Simulation summary

[MS2] Mo₃Rh₂Pt (P3m1): density of states within about 0.2 eV of the Fermi energy = 1.041 states/eV per atom
[PBEsol+D3(BJ)] Ca₆MgCd₃In₂ (I4mm) (remark: doubtful: it includes the strain energy of another functional's geometry): formation energy from the elements = -0.37 eV atom⁻¹
[PET-OMAD-S (machine-learned potential)] scheelite-type CaMoO4 (I41/a): single-crystal elastic constant C44 = 32.87 GPa, Poisson's ratio (Hill) = 0.310, longitudinal sound speed in the polycrystalline material = 5.432 km/s, transverse sound velocity vt of the polycrystalline aggregate = 2.848 km/s, Debye temperature (elastic) = 405.9 K [measured: C44 36.9 GPa (tetragonal 4/m, single crystal), Poisson's ratio 0.286 (tetragonal, single crystal, 298 K, Hill average of single-crystal constants, adiabatic, ultrasonic pulse), longitudinal speed of sound 5.601 km/s (tetragonal, single crystal, 298 K, Hill average of single-crystal constants, adiabatic, ultrasonic pulse), transverse speed of sound 3.066 km/s (tetragonal, single crystal, 298 K, Hill average of single-crystal constants, adiabatic, ultrasonic pulse), Debye temperature 432.8 K (298 K, from elastic constants, Hill average from single-crystal elastic constants, ultrasonic pulse)]
[r2SCAN meta-GGA] MgZnO₂ (P4/nmm), under an applied pressure of 4.5 GPa: cell volume per atom = 9.3 Å³/atom
[EAM (force field)] ZrTi2Mo (P4/mmm) (remark: doubtful: it relaxed to a cell whose proportions differ from the given one's by over 8%): lowest optical-branch frequency at the BZ center (negative for an imaginary mode) = 145.1 1/cm
[r2SCAN meta-GGA] Pd₂AlGa (P4/mmm): cell volume per atom = 14.3 Å³/atom
[HISS] Pb₃Sn₂S₄Se (R3m), -0.8% biaxial strain parallel to (0001): calculated direct band gap = 0.438 eV
[r2SCAN+D3(BJ)-ATM] MgZn3Si4O12 (C2): one-third of the trace of the high-frequency dielectric tensor = 2.498, orientationally averaged refractive index in the long-wavelength limit = 1.581
[r2SCAN meta-GGA] triclinic CaGe₂O₅: cell volume per atom = 11.4 Å³/atom [measured: volume 11.35 Å³/atom (diffraction)]
[DFT (PBEsol)] BaAg₂SnS₂Se₂ (C2), +2% equibiaxial strain in (001), other strain components zero: energy difference ΔE with respect to the unstrained lattice = 4.871 meV atom⁻¹, average in-plane normal stress (+ tensile, − compressive) = 1.428 GPa
[r2SCAN meta-GGA] HfTiN2 (Pmma): λ = 0.514, conduction-electron mean free path at 300 K = 5.462 nm
[SevenNet-0 (machine-learned potential)] FeCr2S4 (C2/m), -1.6% biaxial strain in the (001) plane: lowest optical-branch frequency at the BZ center (negative for an imaginary mode) = 91.01 1/cm
[r2SCAN meta-GGA] A15 V₃Pd: lattice parameter a = 4.781 Å, theoretical density = 7.879 g cm⁻³, mean nearest-neighbor separation = 2.461 Å [measured: a = 4.816 Å (diffraction)]
[SOGGA] CdHgZn₂S₄ (P4̄2m) (remark: without LO-TO splitting): highest Γ-point phonon frequency = 306 1/cm
[HSE06 hybrid DFT] CsCl-type TiRu, [111] axis strained by -4.5%, remaining dimensions unchanged: lowest optical-branch frequency at the BZ center (negative for an imaginary mode) = 247.8 1/cm
[DFT (PBEsol)] Hf₃MoRu₂ (P4/mmm): bulk modulus K = 199 GPa
[DFT (PBEsol)] Cs₂Ta₂TeSSe₄ (P1): theoretical density = 6.157 g cm⁻³, mean nearest-neighbor separation = 2.699 Å, lattice parameter a = 6.056 Å, b lattice parameter = 7.450 Å, c-axis lattice parameter = 7.548 Å, mean distance between the tantalum site and the 5 closest atoms = 2.553 Å
[PET-OMat-S (machine-learned potential)] akimotoite (MgSiO₃) (R3̄): cell volume per atom = 9.1 Å³/atom [measured: volume 8.75 Å³/atom (diffraction)]
[DFT-LDA] CaMgZnAl (F4̄3m), under an applied pressure of 6 GPa: cell volume per atom = 17.9 Å³/atom
[r2SCAN meta-GGA] Mg2SeTe (I-42d), -2.4% biaxial strain in the (001) plane: energy difference ΔE with respect to the unstrained lattice = 4.852 meV atom⁻¹, average in-plane normal stress (+ tensile, − compressive) = -1.118 GPa
[r2SCAN meta-GGA] In2Al3As2Sb3 (R3m) (remark: doubtful: the gap is so narrow that the bands may be crossed or inverted): calculated bandgap energy = 0.03 eV
[DFT (PBEsol)] HfCuAl₅ (P4/mmm) (remark: without LO-TO splitting): highest Γ-point phonon frequency = 337 1/cm
[DFT (PBEsol)] Sr₃Bi₂O₈ (R3̄m) (remark: doubtful): harmonic mean of the directional hole effective masses = 1.002 m₀
[MS-PBEl] La₂PtAu (R3m): cell volume per atom = 28.5 Å³/atom